DFT results

Ti$_{2}$W$_{2}$CN [No. 119]; GGA-PBEsol; volume: 12.3 Å³/atom
CdGa$_{2}$Sb$_{2}$ [No. 65]; PBE+D3(BJ); volume: 23.8 Å³/atom
HfV$_{3}$O$_{8}$ [No. 21]; PET-OMat-S (machine-learned potential); volume: 12.1 Å³/atom
Na$_{2}$O [No. 224]; r2SCAN meta-GGA; volume: 20.7 Å³/atom; vs experiment: Na2O (Fm-3m): volume 14.25 Å³/atom (diffraction)
m-ZrO$_{2}$, uniaxial strain ε = +1% along [001]; SevenNet-0 (machine-learned potential); volume: 12.3 Å³/atom; vs experiment: unstrained ZrO2 (P21/c): volume 11.72 Å³/atom (diffraction)
Mg$_{2}$CdZnO$_{4}$ [No. 156], at 3 GPa; PET-MAD-S 1.6 (machine-learned potential); volume: 12.5 Å³/atom
low quartz (SiO$_{2}$), (0001) biaxial strain, ε = +1%; GGA-PBEsol; volume: 13.1 Å³/atom; vs experiment: unstrained SiO2 (P3221): volume 12.58 Å³/atom (298 K, diffraction)
Ni4N [Pm-3m]; GGA-PBE; volume: 10.4 Å³/atom
NiAgIn4 [I422], -0.5% biaxial strain in the (001) plane; GGA-PBE; volume: 21.0 Å³/atom
TaNb$_{3}$O$_{8}$ [No. 65], uniaxial strain ε = +1% along [001]; SevenNet-0 (machine-learned potential); volume: 12.3 Å³/atom
ZrMoN2 [R-3m]; GGA-PBE; volume: 11.1 Å³/atom
Sr$_{2}$TiSnO$_{6}$ [No. 38]; GGA-PBE; volume: 13.2 Å³/atom
In$_{8}$Te$_{3}$Se$_{3}$S$_{2}$ [No. 156]; PET-OMat-S+D3(BJ) (machine-learned potential); volume: 30.8 Å³/atom
NaZn$_{2}$ [No. 191]; SevenNet-0 (machine-learned potential) (remark: doubtful: it relaxed to a cell whose proportions differ from the given one's by over 8%); volume: 20.1 Å³/atom
GaTaO$_{4}$ [No. 36], (010) biaxial strain, ε = -1%; GGA-PBE; volume: 12.8 Å³/atom
Ni$_{4}$SiGe$_{3}$ [No. 6], (001) biaxial strain, ε = -1%; PET-OMAD-S (machine-learned potential); volume: 12.7 Å³/atom
beta-Ge$_{3}$N$_{4}$; DFT-LDA; volume: 11.9 Å³/atom
Mn$_{4}$SeTe$_{3}$ [No. 99]; PBE+D3(BJ) (remark: not the ground state); volume: 20.3 Å³/atom
Sr2ZrRuO6 [P4/mbm]; MACE-MPA-0 (machine-learned potential); volume: 13.5 Å³/atom
YScInN$_{3}$ [No. 6]; GGA-PBE; volume: 13.2 Å³/atom
Ag$_{2}$InSn [No. 156], (0001) biaxial strain, ε = -2%; SevenNet-0 (machine-learned potential); volume: 22.4 Å³/atom
LuOs$_{2}$Si$_{2}$ [No. 139]; GGA-PBE; volume: 16.6 Å³/atom
TaFeGe [No. 189], ferromagnetic (0001) planes stacked antiferromagnetically; r2SCAN+rVV10; volume: 14.3 Å³/atom
PbSn$_{3}$O$_{8}$ [No. 65]; MACE-MPA-0 (machine-learned potential); volume: 13.1 Å³/atom